Computed values

| Compound | Symmetry | Functional | Remark | Formation energy per atom [eV atom⁻¹] | observed |
|---|---|---|---|---|---|
| GaSb | #123 | PET-MAD-S 1.6 (machine-learned potential) | doubtful: it relaxed to a cell whose proportions differ from the given one's by over 8% | 0.26 | GaSb (F-43m): formation enthalpy -41.9 kJ/mol |
| ordered InP₀.₅As₀.₅ | #8 | PBE | - | -0.23 | - |